BEEF-vdW gives skippenite (Bi2Se2Te) (#166) a calculated widest gap near the Fermi level of 0.808 eV and a calculated gap between filled and empty levels of 0.808 eV. In experiments on Bi2Se2Te (alloy, R-3m), the band gap is 0.25 eV (ARPES at 10-80 K).